- cobalt platinum silicide Co₃PtSi₄ (R3, #146): r2SCAN+rVV10 computed band gap 0.00 eV
- γ-InSe (R3m), +1.5% uniaxial strain along [11-20]: PBE+D3(BJ) a-axis length 4.039 Å, c-axis lattice parameter 24.80 Å, mass per unit volume 5.458 g/cm³, mean nearest-neighbour (NN) spacing 2.661 Å, smallest first-neighbour distance of indium 2.660 Å, maximum distance from In to its first-shell neighbors 2.795 Å; vs expt.: unstrained InSe (gamma polytype, rhombohedral, R3m): a = 4.002, c = 24.961 Å (X-ray diffraction); unstrained InSe (rhombohedral, R3m): density 5.59 g/cm³